Relaxed structures from a DFT study of Li on Ce's site in CeO2 (Fm-3m)

They can include metastable forms and reference structures, such as a clean host or a free molecule. Learned potentials proposed many of the starting structures, and made any amorphous part.

A periodic cell (Ce19LiO40, charge +1, net moment 2 μB), relaxed in HSE06 with forces of up to 0.11 eV/Å left:
60
Lattice="-2.7188 5.4377 8.1565 8.1565 5.4377 2.7188 -8.1565 5.4377 -2.7188" pbc="T T T"
O -4.245 6.86 -1.385
Ce -2.643 2.7 -0.051
Ce -5.347 5.314 0.046
Ce -2.689 8.186 0.03
Li -0.198 10.054 -0.029
O 1.056 1.083 0.617
O -6.811 6.782 1.037
O 1.404 3.932 1.342
O -4.065 4.061 1.345
O -1.349 4.142 1.306
O 1.376 6.738 1.334
O -4.055 6.767 1.345
O -4.109 9.517 1.32
O -1.416 9.442 1.371
O 1.452 9.443 1.447
O -1.323 6.8 1.461
Ce -5.43 8.179 2.643
Ce -2.673 10.909 2.631
Ce -0.132 2.785 2.738
Ce -2.708 5.475 2.723
Ce 2.741 5.492 2.7
Ce 0.029 8.197 2.705
O -1.344 4.114 4.012
O 1.401 6.791 4.039
O 4.09 6.791 4.029
O -4.072 6.872 3.987
O -9.419 9.458 3.996
O -4.066 9.573 4.023
O -1.337 9.598 4.02
O 1.331 4.091 4.082
O 1.382 9.511 4.142
O -6.735 9.584 4.063
O -4.173 12.296 4.079
O -1.385 12.287 4.124
O 6.753 6.934 4.174
O -1.354 6.827 4.349
Ce -2.81 8.308 5.315
Ce 0.077 5.36 5.375
Ce 2.746 8.163 5.418
Ce -5.469 10.929 5.431
Ce -0.006 10.925 5.374
Ce -2.754 13.638 5.472
O -4.087 6.967 6.643
O 1.34 12.319 6.619
O -1.281 9.38 6.744
O -4.038 9.613 6.739
O 1.178 6.883 6.755
O -6.727 9.562 6.777
O 1.461 9.624 6.818
O 4.137 9.586 6.766
O -4.137 12.244 6.85
O -1.388 12.168 6.807
O -1.713 6.476 7.571
Ce 0.251 8.44 8.143
Ce -0.004 13.626 8.117
Ce -2.713 10.882 8.152
Ce 2.855 10.966 8.165
O 4.057 9.457 9.441
O 1.425 9.627 9.513
O 1.378 12.286 9.45

A periodic cell (Ce19LiO40, net moment 1 μB), relaxed in HSE06 with forces of up to 0.21 eV/Å left:
60
Lattice="-2.7188 5.4377 8.1565 8.1565 5.4377 2.7188 -8.1565 5.4377 -2.7188" pbc="T T T"
O -6.806 6.757 -1.713
Ce -2.65 2.697 -0.04
Ce -5.352 5.326 0.034
Ce 0.026 5.444 0.01
Ce -2.668 8.2 0.024
Li -0.397 10.499 -0.038
O -6.795 6.791 1.124
O -1.352 4.128 1.31
O -4.052 6.772 1.345
O 1.369 6.767 1.329
O -4.104 9.519 1.338
O 1.385 4.039 1.371
O -4.066 4.059 1.351
O -1.407 9.477 1.381
O -1.323 6.807 1.476
O 1.51 9.41 1.497
Ce -0.12 2.754 2.723
Ce -2.715 5.471 2.724
Ce 2.732 5.487 2.7
Ce -5.429 8.155 2.65
Ce 0.042 8.217 2.699
Ce -2.675 10.907 2.659
O -9.374 9.439 3.944
O -1.349 4.101 3.99
O 1.39 6.797 4.038
O 4.076 6.794 4.049
O -4.075 6.853 3.995
O -4.053 9.551 4.041
O -1.331 9.581 4.04
O 1.34 4.077 4.085
O -6.712 9.563 4.069
O -4.15 12.283 4.095
O -1.366 12.278 4.128
O 6.728 6.921 4.171
O 1.387 9.523 4.157
O -1.367 6.806 4.384
Ce 0.08 5.343 5.382
Ce 2.735 8.153 5.434
Ce -2.808 8.271 5.354
Ce -5.442 10.926 5.443
Ce 0.005 10.907 5.408
Ce -2.729 13.649 5.489
O -4.093 6.943 6.659
O 1.361 12.288 6.67
O 1.208 6.854 6.764
O -1.298 9.382 6.764
O -6.719 9.557 6.778
O -4.04 9.607 6.754
O 1.432 9.576 6.832
O 4.124 9.571 6.768
O -1.357 12.166 6.815
O -6.811 12.286 6.784
O -4.067 12.261 6.86
O -1.645 6.478 7.917
Ce 0.002 13.63 8.13
Ce 0.163 8.335 8.174
Ce 2.811 10.941 8.167
O 4.039 9.484 9.443
O 1.388 9.591 9.52
O 1.368 12.274 9.477

A periodic cell (Ce19LiO40, charge -1), relaxed in HSE06 with forces of up to 0.17 eV/Å left:
60
Lattice="-2.7188 5.4377 8.1565 8.1565 5.4377 2.7188 -8.1565 5.4377 -2.7188" pbc="T T T"
O -6.758 6.809 -1.45
Ce -2.672 2.698 -0.034
Ce -5.385 5.37 -0.025
Ce -2.649 8.222 0.007
Li -0.282 10.635 -0.036
O -6.788 6.794 1.217
O -4.077 4.071 1.333
O -1.357 4.121 1.292
O -4.056 6.788 1.315
O 1.353 6.784 1.317
O -4.09 9.526 1.345
O 1.369 4.096 1.357
O 4.098 4.139 1.38
O -1.391 9.486 1.373
O -1.335 6.806 1.483
O 1.499 9.404 1.479
Ce -0.091 2.724 2.672
Ce -2.731 5.449 2.705
Ce 2.722 5.484 2.699
Ce -5.422 8.142 2.652
Ce 0.033 8.226 2.688
Ce -2.671 10.898 2.654
O -9.379 9.408 3.917
O -1.354 4.094 3.966
O -4.073 6.829 3.973
O 1.366 6.797 4.02
O -1.341 9.56 4.037
O 1.344 4.071 4.078
O 4.054 6.797 4.056
O -6.719 9.543 4.064
O -4.048 9.541 4.052
O 1.371 9.523 4.131
O -4.137 12.27 4.084
O -1.36 12.26 4.107
O 6.702 6.912 4.151
O -1.376 6.791 4.422
Ce 0.072 5.327 5.389
Ce 2.714 8.162 5.426
Ce -2.821 8.252 5.376
Ce -5.436 10.922 5.431
Ce 0.006 10.884 5.415
Ce -2.723 13.646 5.467
O -4.146 6.942 6.635
O 1.242 6.831 6.736
O 1.365 12.268 6.711
O -1.324 9.396 6.753
O -6.733 9.547 6.764
O -4.055 9.607 6.759
O 1.411 9.556 6.819
O 4.11 9.553 6.756
O -1.344 12.16 6.802
O -6.742 12.268 6.761
O -4.035 12.273 6.852
O -1.504 6.623 8.016
Ce -0.009 13.625 8.135
Ce 0.104 8.258 8.201
Ce -2.693 10.883 8.158
Ce 2.787 10.912 8.16
O 4.051 9.499 9.435
O 1.341 12.261 9.49

A periodic cell (Ce19LiO40, charge -2, net moment 1 μB), relaxed in HSE06:
60
Lattice="-2.7188 5.4377 8.1565 8.1565 5.4377 2.7188 -8.1565 5.4377 -2.7188" pbc="T T T"
O -6.729 6.922 -1.24
Ce -2.737 2.75 -0.08
Ce -0.006 5.448 0.011
Ce -5.475 5.454 -0.024
Ce -2.688 8.199 0
O -4.106 4.103 1.319
O -1.359 6.767 1.342
O 1.327 6.809 1.347
O -1.377 4.046 1.366
O 1.35 4.136 1.392
O 4.06 4.109 1.402
O -6.796 6.805 1.424
O -4.077 6.83 1.364
O 4.024 6.818 1.394
O -4.118 9.547 1.384
O 1.439 9.466 1.437
O -1.463 9.434 1.481
Ce -2.714 5.443 2.7
Ce 2.719 5.466 2.734
Ce -5.434 8.146 2.749
Ce 0.005 8.203 2.693
Ce 0.079 2.751 2.753
Ce -2.729 10.789 2.762
O -1.358 6.81 4.05
O -9.456 9.455 4.024
O -1.358 12.256 4.044
O -1.355 4.113 4.073
O 1.359 4.082 4.096
O -4.065 6.762 4.08
O 1.396 6.823 4.074
O 4.132 6.827 4.112
O 6.778 6.828 4.106
O -6.774 9.54 4.079
O -4.066 9.482 4.087
O 1.339 9.545 4.118
O -4.082 12.213 4.102
O -1.355 9.534 4.152
Li -10.646 10.618 5.136
Ce 2.732 8.168 5.436
Ce -5.43 10.904 5.44
Ce -0.025 5.455 5.467
Ce -2.704 8.104 5.499
Ce 0.004 10.877 5.473
Ce -2.712 13.62 5.451
O -1.29 6.842 6.732
O 4.096 9.499 6.746
O 1.383 6.809 6.802
O -4.182 6.896 6.75
O -6.769 9.543 6.765
O 1.37 9.521 6.825
O -4.066 9.554 6.803
O -6.775 12.248 6.782
O -4.062 12.239 6.813
O -1.36 12.214 6.786
O 1.367 12.249 6.83
O -1.357 9.514 6.852
Ce -0.029 8.136 8.174
Ce 2.745 10.87 8.205
Ce -0.042 13.638 8.157
O 4.022 9.461 9.433

A periodic cell (Ce19LiO40, charge -3), relaxed in HSE06 with forces of up to 0.18 eV/Å left:
60
Lattice="-2.7188 5.4377 8.1565 8.1565 5.4377 2.7188 -8.1565 5.4377 -2.7188" pbc="T T T"
O -6.72 6.862 -1.288
Li 0.038 0.029 0.015
Ce -2.688 2.681 -0.006
Ce -5.456 5.439 -0.038
Ce -0.002 5.438 0.001
Ce -2.689 8.196 -0.005
O -4.083 4.066 1.344
O -1.36 4.091 1.337
O -4.082 6.809 1.346
O -1.36 6.785 1.337
O 1.337 4.09 1.362
O 4.039 4.088 1.386
O -6.796 6.786 1.39
O 1.337 6.784 1.362
O 4.042 6.789 1.384
O -1.437 9.446 1.444
O 1.441 9.449 1.436
O -4.11 9.529 1.359
Ce -0.007 2.679 2.691
Ce -2.726 5.438 2.69
Ce 2.692 5.439 2.73
Ce -5.436 8.158 2.716
Ce -0.007 8.197 2.691
Ce -2.68 10.874 2.699
O -1.384 4.087 4.042
O -4.078 6.787 4.047
O -1.384 6.789 4.042
O -9.438 9.448 3.997
O 1.343 4.068 4.083
O 1.345 6.81 4.082
O 4.048 6.786 4.079
O -6.764 9.526 4.078
O -4.064 9.506 4.076
O -1.335 9.523 4.117
O 1.361 9.529 4.11
O -4.063 12.246 4.074
O -1.335 12.228 4.118
O 6.721 6.867 4.161
Ce 2.717 8.157 5.438
Ce -5.413 10.876 5.432
Ce -0.034 5.44 5.46
Ce -2.711 8.119 5.469
Ce 0.008 10.873 5.463
Ce -2.715 13.635 5.467
O -4.159 6.866 6.721
O -1.284 6.865 6.717
O 1.393 6.786 6.798
O -6.759 9.524 6.774
O -4.054 9.529 6.794
O -1.356 9.53 6.824
O 1.364 9.506 6.813
O 4.079 9.529 6.763
O -6.76 12.23 6.774
O -4.054 12.221 6.795
O -1.355 12.223 6.822
O 1.363 12.246 6.811
Ce -0.027 8.115 8.161
Ce 2.742 10.873 8.195
Ce -0.028 13.636 8.165
O 3.993 9.443 9.437

A periodic cell (Ce19LiO40, charge -2, net moment 1 μB), relaxed in HSE06:
60
Lattice="-2.7188 5.4377 8.1565 8.1565 5.4377 2.7188 -8.1565 5.4377 -2.7188" pbc="T T T"
O -4.11 6.816 -1.352
O -6.768 6.819 -1.326
Ce -2.66 2.662 -0.007
Ce -5.395 5.348 0.02
Ce 0.009 5.445 0.015
Ce -2.707 8.183 0.005
O -6.767 6.826 1.319
O -4.069 4.04 1.354
O 1.363 4.037 1.384
O -1.354 4.12 1.356
O 4.068 4.111 1.366
O -4.059 6.772 1.372
O -1.346 6.803 1.35
O 1.34 6.763 1.369
O 4.051 6.809 1.366
O -4.13 9.498 1.352
O -1.446 9.457 1.428
O 1.485 9.432 1.476
Ce -0.084 2.749 2.749
Ce 2.698 5.44 2.725
Ce -2.72 5.465 2.719
Ce -5.442 8.167 2.714
Ce -0.004 8.2 2.696
Ce -2.674 10.866 2.699
O -9.457 9.474 4.014
O -1.391 4.1 4.059
O 1.317 4.103 4.114
O -4.078 6.808 4.065
O -1.379 6.805 4.063
O 1.356 6.827 4.086
O 4.069 6.759 4.073
O -6.768 9.54 4.105
O -4.058 9.519 4.08
O -1.322 9.541 4.106
O 1.382 9.546 4.13
O -4.046 12.247 4.078
O -1.326 12.251 4.145
O 6.731 6.907 4.203
Ce 2.744 8.143 5.442
Ce -5.406 10.874 5.443
Ce 0.013 10.902 5.447
Ce -0.027 5.455 5.484
Ce -2.704 8.134 5.474
Ce -2.721 13.632 5.486
O -4.135 6.831 6.741
O -1.241 6.921 6.734
O 1.423 6.803 6.807
O -6.722 9.532 6.8
O -4.025 9.508 6.804
O 1.374 9.518 6.809
O 4.078 9.539 6.779
O -1.328 9.573 6.816
O -4.088 12.209 6.806
O -1.37 12.249 6.839
O 1.354 12.259 6.773
Ce 0.036 8.188 8.088
Ce 2.744 10.891 8.19
Ce -0.029 13.642 8.162
O 4.017 9.447 9.457
Li 5.176 10.616 10.561

A periodic cell (Ce19LiO40, charge +1), relaxed in HSE06 with forces of up to 0.18 eV/Å left:
60
Lattice="-2.7188 5.4377 8.1565 8.1565 5.4377 2.7188 -8.1565 5.4377 -2.7188" pbc="T T T"
O -4.218 6.826 -1.353
Ce -5.38 5.329 0.013
Ce -2.67 8.198 0.03
Ce -2.704 2.764 0.053
Li -0.053 10.107 0.053
O 0.887 1.658 0.315
O -6.8 6.776 0.996
O -4.062 4.075 1.35
O -1.351 4.151 1.296
O 1.475 6.794 1.326
O -4.102 9.534 1.324
O 1.406 4.066 1.384
O -4.031 6.794 1.421
O -1.275 6.794 1.43
O -1.414 9.444 1.368
O 1.438 9.483 1.418
Ce -2.697 10.907 2.647
Ce -0.108 2.752 2.67
Ce -2.695 5.49 2.744
Ce 2.738 5.464 2.699
Ce -5.408 8.166 2.672
Ce 0.049 8.197 2.679
O -1.342 4.107 3.982
O 1.367 6.761 4.038
O 4.018 6.816 4.021
O -9.352 9.411 3.957
O -4.029 9.55 4.014
O -1.324 9.59 4.018
O 1.35 4.056 4.101
O -4.088 6.851 4.15
O 1.389 9.496 4.129
O -6.692 9.551 4.083
O -4.173 12.266 4.076
O -1.355 12.277 4.147
O -1.355 6.833 4.273
O 6.602 6.972 4.253
Ce -2.716 8.333 5.306
Ce 0.071 5.327 5.368
Ce 2.708 8.134 5.423
Ce -5.452 10.905 5.449
Ce 0.001 10.918 5.381
Ce -2.72 13.617 5.464
O 1.337 12.279 6.6
O -1.287 9.446 6.724
O -4.07 9.559 6.72
O 1.146 6.841 6.764
O -6.759 9.542 6.797
O 1.443 9.566 6.83
O 4.126 9.556 6.756
O -4.118 12.228 6.837
O -1.386 12.175 6.819
O -3.651 6.904 6.96
O -2.371 6.409 7.359
Ce 2.808 10.828 8.137
Ce -2.694 10.891 8.142
Ce 0.028 13.626 8.109
Ce 0.135 8.322 8.162
O 4.074 9.46 9.435
O 1.621 12.277 9.425
O 1.399 9.566 9.51

A periodic cell (Ce19LiO40, charge +2, net moment 1 μB), relaxed in HSE06 with forces of up to 0.28 eV/Å left:
60
Lattice="-2.7188 5.4377 8.1565 8.1565 5.4377 2.7188 -8.1565 5.4377 -2.7188" pbc="T T T"
O -4.033 4.136 -1.331
O -4.261 6.861 -1.346
Ce 0.005 5.448 0.008
Ce -2.701 2.764 0.051
Ce -5.359 5.327 0.07
Ce -2.691 8.189 0.058
Li -0.13 9.923 0.053
O 1.014 1.051 0.622
O -6.813 6.784 1.051
O -1.364 4.172 1.332
O -4.114 9.538 1.323
O 1.386 3.918 1.356
O -4.065 4.076 1.383
O 1.422 6.723 1.352
O -4.047 6.79 1.409
O -1.427 9.437 1.39
O 1.428 9.429 1.441
O -1.299 6.808 1.467
Ce -2.667 10.923 2.628
Ce 2.741 5.484 2.716
Ce -5.419 8.185 2.681
Ce 0.048 8.188 2.715
Ce -0.133 2.804 2.763
Ce -2.701 5.504 2.76
O -1.354 4.133 4.037
O 4.078 6.811 4.043
O -9.387 9.442 4.01
O -4.027 9.598 4.014
O -1.316 9.619 4.03
O 1.335 4.089 4.105
O 1.399 6.777 4.06
O -4.088 6.899 4.1
O 1.389 9.509 4.148
O -6.704 9.562 4.1
O -4.179 12.301 4.097
O -1.385 12.304 4.131
O 6.742 6.958 4.169
O -1.346 6.856 4.34
Ce -2.724 8.382 5.278
Ce 0.083 5.348 5.4
Ce 2.729 8.149 5.44
Ce 0.006 10.944 5.387
Ce -5.46 10.921 5.459
Ce -2.744 13.635 5.49
O 1.337 12.291 6.625
O -1.289 9.396 6.749
O -4.056 9.556 6.735
O -3.978 6.898 6.76
O 1.162 6.859 6.786
O 1.451 9.596 6.834
O 4.122 9.589 6.791
O -1.396 12.171 6.825
O -4.144 12.229 6.867
O -1.769 6.486 7.575
Ce 2.814 10.881 8.146
Ce 0.02 13.611 8.137
Ce 0.225 8.407 8.17
O 1.483 12.303 9.438
O 4.073 9.477 9.47
O 1.416 9.616 9.513

A periodic cell (Ce19LiO40, charge +3), relaxed in DD-RSH-CAM with forces of up to 0.19 eV/Å left:
60
Lattice="-2.7188 5.4377 8.1565 8.1565 5.4377 2.7188 -8.1565 5.4377 -2.7188" pbc="T T T"
O -4.23 4.134 -1.371
O -4.146 6.816 -1.321
O -6.841 6.941 -1.257
O -1.128 1.045 -0.326
Ce -2.822 8.072 -0.109
Ce -2.96 2.987 -0.015
Ce -5.607 5.524 0.016
Ce -0.036 5.459 -0.01
O -0.956 10.313 1.091
O -4.191 4.161 1.321
O 1.459 6.825 1.349
O -1.326 7.024 1.338
O -1.452 4.092 1.397
O 3.935 4.087 1.364
O 1.283 4.176 1.372
O -6.839 6.862 1.422
O -3.84 9.567 1.361
O 1.229 9.554 1.418
O -4.121 6.829 1.474
Ce 2.812 5.472 2.696
Ce 0.116 2.895 2.827
Ce -2.727 5.489 2.761
Ce -5.439 8.138 2.792
Ce 0.123 8.082 2.776
Ce -2.94 10.932 2.945
O 7.004 6.092 3.6
O -1.396 12.269 3.894
O -1.32 6.801 4.048
O -9.431 9.482 4.041
O -1.428 9.506 3.992
O -1.33 4.134 4.113
O 1.473 4.113 4.084
O 1.43 6.85 4.068
O 4.209 6.878 4.143
O -6.786 9.502 4.084
O -4.13 9.57 4.105
O 1.292 9.56 4.126
O -4.162 12.276 4.15
O -4.086 6.827 4.339
Li -10.012 10.804 5.263
Ce -2.604 8.216 5.388
Ce -0.046 10.928 5.409
Ce -0.019 5.465 5.49
Ce 2.687 8.209 5.465
Ce -5.531 10.888 5.452
Ce -2.742 13.691 5.477
O -1.37 6.884 6.733
O 4.092 9.566 6.706
O -1.437 12.263 6.734
O 1.31 6.789 6.829
O -4.156 9.321 6.8
O 1.346 9.516 6.811
O -1.395 9.589 6.77
O -4.157 12.072 6.841
O 1.296 12.222 6.783
Ce 2.614 10.745 8.107
Ce -0.056 13.604 8.07
Ce -0.135 8.156 8.165
O 3.85 9.314 9.342
O 1.554 12.241 9.537

A periodic cell (Ce19LiO40, charge +3), relaxed in DD-RSH-CAM with forces of up to 0.17 eV/Å left:
60
Lattice="-2.7188 5.4377 8.1565 8.1565 5.4377 2.7188 -8.1565 5.4377 -2.7188" pbc="T T T"
O -4.276 4.133 -1.351
O -4.088 6.837 -1.298
O -6.782 6.961 -1.234
O -1.228 1.063 -0.282
Ce -2.77 8.132 -0.106
Ce -2.971 2.97 -0.024
Ce -0.027 5.463 -0.002
Ce -5.52 5.612 0.076
O -1.006 10.244 1.115
O -4.164 4.178 1.341
O -1.435 4.094 1.391
O 3.954 4.104 1.368
O 1.292 4.188 1.371
O 1.441 6.85 1.363
O -6.822 6.871 1.431
O -1.324 7.038 1.352
O -3.909 9.556 1.377
O 1.345 9.572 1.379
O -4.111 6.838 1.469
Ce 2.79 5.474 2.693
Ce 0.12 2.882 2.816
Ce -2.72 5.463 2.76
Ce 0.084 8.051 2.822
Ce -5.421 8.172 2.781
Ce -2.92 10.914 2.907
O 6.879 6.076 3.661
O -1.388 12.252 3.892
O -1.321 6.791 4.043
O -9.438 9.467 4.03
O -1.414 9.484 4.015
O -1.339 4.122 4.105
O 1.452 4.114 4.08
O 1.389 6.844 4.086
O 4.148 6.884 4.129
O -6.774 9.491 4.086
O -4.114 9.574 4.103
O 1.305 9.563 4.099
O -4.148 12.265 4.136
O -4.079 6.824 4.349
Li -10.155 10.847 5.178
Ce -2.613 8.213 5.405
Ce -0.04 10.911 5.395
Ce -0.027 5.452 5.503
Ce 2.691 8.201 5.46
Ce -5.515 10.897 5.458
Ce -2.733 13.671 5.461
O -1.352 6.885 6.72
O 4.089 9.559 6.699
O -1.405 12.247 6.727
O 1.323 6.784 6.846
O -4.176 9.325 6.79
O 1.344 9.514 6.799
O -1.399 9.579 6.786
O -4.119 12.084 6.838
O 1.31 12.214 6.772
Ce -0.012 13.555 8.017
Ce 2.622 10.749 8.103
Ce -0.118 8.148 8.173
O 3.865 9.314 9.315
O 1.512 12.257 9.5

A periodic cell (Ce19LiO40, charge +1, net moment 2 μB), relaxed in DD-RSH-CAM with forces of up to 0.15 eV/Å left:
60
Lattice="-2.7188 5.4377 8.1565 8.1565 5.4377 2.7188 -8.1565 5.4377 -2.7188" pbc="T T T"
O -4.25 6.842 -1.393
Ce -2.635 2.703 -0.06
Ce -2.688 8.191 0.037
Li -0.195 10.012 -0.03
Ce -5.34 5.306 0.058
O 1.046 1.079 0.612
O -6.808 6.793 1.028
O 1.395 3.92 1.342
O -1.36 4.152 1.3
O 1.384 6.729 1.33
O -4.048 6.779 1.346
O -4.104 9.531 1.321
O -4.073 4.074 1.355
O -1.418 9.45 1.359
O -1.315 6.807 1.466
O 1.452 9.426 1.454
Ce -5.426 8.177 2.646
Ce -2.663 10.912 2.62
Ce -0.144 2.79 2.736
Ce -2.706 5.477 2.725
Ce 2.746 5.504 2.698
Ce 0.041 8.204 2.702
O -1.338 4.104 4.002
O 1.404 6.802 4.035
O 4.083 6.804 4.024
O -4.074 6.861 3.983
O -9.412 9.444 3.982
O -4.065 9.56 4.02
O -1.336 9.59 4.003
O 1.334 4.106 4.092
O 1.38 9.522 4.149
O -6.728 9.582 4.073
O -4.179 12.29 4.084
O -1.382 12.275 4.129
O 6.736 6.949 4.183
O -1.364 6.815 4.361
Ce -2.818 8.318 5.305
Ce 0.082 5.356 5.372
Ce 2.745 8.162 5.423
Ce -5.472 10.924 5.44
Ce -0.013 10.926 5.373
Ce -2.751 13.635 5.477
O -4.095 6.994 6.632
O 1.335 12.322 6.608
O 1.169 6.882 6.748
O -1.28 9.381 6.733
O -4.043 9.634 6.732
O -6.73 9.548 6.784
O 1.467 9.619 6.828
O 4.147 9.577 6.775
O -1.388 12.167 6.811
O -4.131 12.262 6.857
O -1.727 6.472 7.583
Ce 0.259 8.45 8.144
Ce -0.004 13.618 8.113
Ce -2.719 10.889 8.155
Ce 2.87 10.962 8.178
O 4.057 9.472 9.443
O 1.428 9.613 9.517
O 1.38 12.27 9.452

A periodic cell (Ce19LiO40, net moment 1 μB), relaxed in DD-RSH-CAM with forces of up to 0.13 eV/Å left:
60
Lattice="-2.7188 5.4377 8.1565 8.1565 5.4377 2.7188 -8.1565 5.4377 -2.7188" pbc="T T T"
O -6.792 6.767 -1.685
Ce -2.647 2.698 -0.049
Ce -5.352 5.319 0.04
Ce 0.024 5.451 0.013
Ce -2.664 8.204 0.027
Li -0.417 10.502 -0.041
O -6.791 6.805 1.128
O -1.361 4.135 1.297
O -4.045 6.783 1.343
O 1.377 6.763 1.322
O -4.106 9.531 1.334
O 1.382 4.042 1.372
O -4.075 4.078 1.356
O -1.413 9.488 1.372
O -1.314 6.812 1.485
O 1.508 9.395 1.505
Ce -5.427 8.151 2.648
Ce -2.672 10.902 2.648
Ce -0.131 2.755 2.717
Ce -2.716 5.471 2.725
Ce 2.736 5.499 2.698
Ce 0.055 8.231 2.691
O -9.366 9.419 3.924
O -1.343 4.087 3.971
O -4.079 6.839 3.991
O 1.392 6.809 4.029
O 4.075 6.808 4.046
O -4.042 9.531 4.037
O -1.324 9.575 4.026
O 1.34 4.094 4.096
O -6.7 9.561 4.081
O -4.161 12.27 4.095
O -1.368 12.267 4.13
O 6.717 6.93 4.177
O 1.391 9.535 4.163
O -1.377 6.787 4.402
Ce -2.81 8.277 5.34
Ce 0.084 5.337 5.379
Ce 2.733 8.15 5.439
Ce -5.448 10.923 5.449
Ce 0.003 10.906 5.405
Ce -2.735 13.646 5.495
O -4.102 6.965 6.652
O -4.046 9.626 6.745
O 1.359 12.286 6.669
O 1.19 6.855 6.754
O -1.3 9.377 6.761
O -6.724 9.543 6.784
O 1.434 9.571 6.839
O 4.132 9.558 6.77
O -1.354 12.157 6.813
O -6.801 12.271 6.778
O -4.058 12.278 6.867
O -1.648 6.473 7.967
Ce -0.001 13.625 8.126
Ce 0.172 8.341 8.178
Ce 2.824 10.932 8.167
O 4.034 9.5 9.443
O 1.386 9.575 9.518
O 1.371 12.257 9.471

A periodic cell (Ce19LiO40, charge -1), relaxed in DD-RSH-CAM with forces of up to 0.13 eV/Å left:
60
Lattice="-2.7188 5.4377 8.1565 8.1565 5.4377 2.7188 -8.1565 5.4377 -2.7188" pbc="T T T"
O -6.747 6.818 -1.4
Ce -2.669 2.699 -0.045
Ce -5.384 5.368 -0.019
Ce -2.648 8.225 0.007
Li -0.285 10.655 -0.029
O -6.787 6.803 1.231
O -4.072 4.088 1.343
O -1.359 4.116 1.278
O -4.055 6.799 1.306
O 1.36 6.785 1.304
O -4.098 9.538 1.343
O 1.366 4.097 1.351
O 4.103 4.123 1.385
O -1.405 9.489 1.365
O -1.325 6.803 1.49
O 1.492 9.394 1.489
Ce -2.67 10.894 2.645
Ce -0.099 2.725 2.672
Ce -2.73 5.446 2.697
Ce 2.721 5.49 2.693
Ce -5.425 8.138 2.651
Ce 0.045 8.232 2.676
O -9.365 9.392 3.902
O -1.359 4.092 3.953
O -4.075 6.811 3.963
O 1.368 6.808 4.007
O 4.054 6.809 4.05
O -4.032 9.519 4.048
O -1.325 9.561 4.02
O 1.336 4.084 4.085
O -6.707 9.543 4.076
O 1.381 9.533 4.135
O -4.147 12.255 4.086
O -1.363 12.255 4.104
O 6.697 6.918 4.158
O -1.385 6.78 4.45
Ce 0.076 5.325 5.382
Ce 2.711 8.155 5.428
Ce -2.822 8.259 5.364
Ce -5.441 10.913 5.436
Ce 0.003 10.89 5.416
Ce -2.721 13.643 5.47
O -4.15 6.964 6.626
O 1.227 6.831 6.723
O -1.329 9.39 6.747
O -6.74 12.25 6.745
O 1.363 12.267 6.715
O -6.748 9.533 6.772
O 4.109 9.538 6.76
O -4.066 9.625 6.752
O 1.407 9.552 6.825
O -1.343 12.153 6.799
O -4.026 12.294 6.859
O -1.497 6.627 8.069
Ce -0.007 13.617 8.131
Ce 0.106 8.26 8.201
Ce -2.693 10.885 8.156
Ce 2.791 10.91 8.161
O 4.048 9.513 9.428
O 1.343 12.243 9.49

A periodic cell (Ce19LiO40, charge -2, net moment 1 μB), relaxed in DD-RSH-CAM with forces of up to 0.13 eV/Å left:
60
Lattice="-2.7188 5.4377 8.1565 8.1565 5.4377 2.7188 -8.1565 5.4377 -2.7188" pbc="T T T"
O -6.688 6.973 -1.203
Ce -2.746 2.759 -0.09
Ce -5.479 5.45 -0.026
Ce -0.006 5.448 0.013
Ce -2.685 8.201 -0.002
O -4.104 4.13 1.328
O -1.362 6.736 1.342
O 1.319 6.84 1.349
O -1.374 4.015 1.365
O 4.069 4.075 1.396
O 1.354 4.175 1.397
O -6.8 6.776 1.44
O 4.013 6.785 1.403
O -4.079 6.856 1.355
O 1.437 9.489 1.423
O -4.138 9.572 1.381
O -1.497 9.387 1.515
Ce -2.715 5.443 2.699
Ce 2.718 5.469 2.736
Ce 0.007 8.21 2.691
Ce 0.085 2.764 2.766
Ce -5.436 8.139 2.752
Ce -2.741 10.777 2.775
O -9.437 9.426 4.009
O -1.364 12.281 4.044
O -1.361 4.142 4.071
O 1.347 4.056 4.101
O -4.061 6.744 4.061
O -1.358 6.837 4.055
O 1.394 6.796 4.078
O 6.771 6.807 4.11
O 4.132 6.853 4.116
O -4.062 9.469 4.083
O 1.342 9.515 4.109
O -6.766 9.567 4.084
O -4.087 12.199 4.108
O -1.351 9.56 4.168
Li -10.578 10.541 5.027
Ce 2.733 8.17 5.434
Ce -5.432 10.913 5.442
Ce -2.717 13.625 5.448
Ce -0.027 5.464 5.468
Ce -2.702 8.106 5.5
Ce 0.004 10.874 5.478
O -1.305 6.814 6.741
O -4.214 6.944 6.705
O 1.375 6.837 6.802
O -6.767 9.511 6.771
O 1.364 9.546 6.815
O 4.09 9.483 6.754
O -4.067 9.59 6.803
O -6.764 12.213 6.779
O -1.36 12.19 6.789
O -4.058 12.271 6.814
O 1.371 12.272 6.843
O -1.359 9.486 6.861
Ce -0.029 8.131 8.176
Ce 2.749 10.87 8.206
Ce -0.042 13.633 8.164
O 4.041 9.489 9.442
